DFT results

r²SCAN predicts that cesium hexafluoroiridate(IV) (Cs2IrF6) (Fm-3m, #225) (+2% equibiaxial strain in (111)) has a V/N of 20.7 Å3/atom. In the lab, unstrained Cs2IrF6 (P-3m1) shows a volume of 18.78 Å³/atom (296 K, diffraction).
SOGGA predicts that langasite Ba3Fe3Si2TaO14 (120° magnetic order) has a magnetization M of 0.00 μB/atom.
HSE gives Ir8Fe (I4/mmm, #139) (+2% equibiaxial strain in (001)) a D(E) averaged from about 0.2 eV below to about 0.2 eV above EF of 0.706 states/eV per atom, a spin polarisation near the Fermi level of 17.19 % and a maximum local spin moment of 3.627 μ_B.
r²SCAN predicts that TiBi2CaO6 (R3, #146) (P = 16 GPa) (remark: doubtful) has an orientationally averaged effective hole mass (harmonic average) of 0.966 m_0.